DFT results

According to DFT-PBEsol, P_O (next to 6 Mg) in Mg6CdZnO8 (space group P4/mmm) (substituted fraction x = 1/16) has a lattice constant a of 4.225 Å, a lattice constant c of 9.901 Å, a mean distance from the doped site to its 6 nearest neighbours of 2.560 Å and a change in volume per atom of 10.10 %.
According to revPBE, the β-gallium oxide(100) surface (17.9 Å thick film) (remark: doubtful: it includes the strain energy of another functional's geometry) has a surface energy of 0.4 J/m².
At the PET-OMat-S (machine-learned potential) level, the ordered Hf0.5Ti0.5S2(010) surface (space group Pc) (17.9 Å thick film) shows a surface energy of 0.3 J/m².
According to DFT-PBE, a neutral P vacancy (site 2 of 2) in B3N2P (space group Cm) (36-atom cell, from the pure elements) has a formation energy of 2.1 eV.
According to r2SCAN+rVV10, F_O (site 2 of 3) in MnAlO3 (space group P-1) (substituted fraction x = 1/18) has a net spin moment of the cell of 1 μB and a largest spin moment on one atom of 3.947 μB.
According to rVV10, a sheet of PbSnO2 (space group Pmm2) (1 layer) (remark: doubtful) has an electron affinity of 2.8 eV.
According to DFT (LDA), K4Li2AsP (space group Amm2) has a volume of 27 Å³ per atom.
In experiments on undoped InGaO3 (β-Ga2O3 type, C2/m), the band gap is 3.3 eV (approximate). According to PBE0@PBE, Ga_In[0] in InGaO3 (space group R32) (40-atom simulation cell) has a calculated widest gap near the Fermi level of 3.872 eV and a calculated gap between filled and empty levels of 3.872 eV.
Experiment gives the (110) surface of AlSb (F-43m) an electron affinity of 3.65 eV (single crystal, (110) face, photoelectric threshold minus gap). According to DFT (LDA), the zinc-blende aluminum antimonide(110) surface (13.2 Å thick film) has an electron affinity of 4.3 eV.
Experimentally, Mg0.5Zn0.5O (alloy) has a band gap of 4.5 eV (film). According to HSEsol, the ordered Mg0.5Zn0.5O(11-20) surface (space group R3m) (6.5 Å thick film) has a calculated band gap of 3.6 eV.
At the DFT-PBE level, the (100) surface of Sr2TiSnO6 (space group I4/m) (5.6 Å film) shows a surface energy of 0.8 J/m².
According to DFT-PBE, a two-dimensional (2D) nanosheet of Pb3BiSb5Te12 (remark: doubtful: it includes the strain energy of another functional's geometry) has an energy of mixing from PbBi2Te4 and PbSb2Te4 as such sheets of -0.219 meV/atom.
At the r2SCAN+rVV10 level, the Pb4SnSe5(100) surface (space group I4/mmm) (8.6 Å thick film) (remark: doubtful: it includes the strain energy of another functional's geometry) shows a surface energy of 0.4 J/m².
According to r2SCAN+rVV10, the AlBN2(11-20) surface (space group P3m1) (4.3 Å thick film) has an electron affinity of 2.8 eV.
At the DFT (r2SCAN) level, V_O[0] in rutile germanium dioxide (Ge-rich environment, 24 atoms per supercell) shows a formation energy of 2.4 eV.
According to DFT-PBE, the (0001) surface of Ni3Sn (space group P63/mmc) (4.3 Å film) has a surface energy of 1.3 J/m².
According to DFT-PBEsol, Al5P3As2 (space group Imm2) has a hole mass (harmonic mean over directions) of 0.298 m_e, a shear modulus (Hill average) of 43.20 GPa, a Young's modulus (Hill average) of 109.8 GPa, a Poisson's ratio (Hill average) of 0.271 and a Vickers hardness (empirical estimate) of 6.524 GPa.
At the LAK level, HfZrW2N4O4 (space group P1) (remark: doubtful) shows a hole mass (harmonic mean over directions) of 1.429 m_e.
Experiment gives GeS (Pnma) an electron affinity of 4.11 eV (photoemission ionisation energy minus band gap). According to HSE06@PBE, a two-dimensional (2D) nanosheet of orthorhombic germanium monosulfide (1L nanosheet) has an electron affinity of 3.0 eV.
At the DFT-PBEsol level, PtNiGeSi (space group Pmn21) shows a density of 10.45 g/cm³, a mean distance to the nearest neighbour of 2.399 Å, a lattice constant a of 3.499 Å, a lattice constant b of 5.510 Å, a lattice constant c of 5.847 Å and a mean distance from Pt to its 9 nearest neighbours of 2.578 Å.
At the optB88-vdW level, the PtBiTe(001) surface (space group P213) (10.1 Å thick film) shows a density of states within about 0.2 eV of the Fermi level of 0.415 states/eV per atom.
At the DFT-PBEsol level, the (001) surface of δ′-Ti2N (space group I41/amd) (8.8 Å film) shows a mean distance to the nearest neighbour of 2.041 Å, a distance between the film's outermost nuclei of 6.819 Å and a shortest distance between two atoms of 2.012 Å.
Measurements on In0.5Al0.5N (alloy, wurtzite, P63mc) find an optical gap of 2.56 eV (film, sputtered on sapphire, degenerate n-type 10^20-10^21 cm-3, Burstein-Moss shifted). At the TPSS level, ordered In0.5Al0.5N (space group P3m1) shows a calculated widest gap near the Fermi level of 0.896 eV and a calculated gap between filled and empty levels of 0.896 eV.
According to DFT (r2SCAN), B2NAs (space group Pm) has a density of states within about 0.4 eV of the Fermi level of 0.111 states/eV per atom.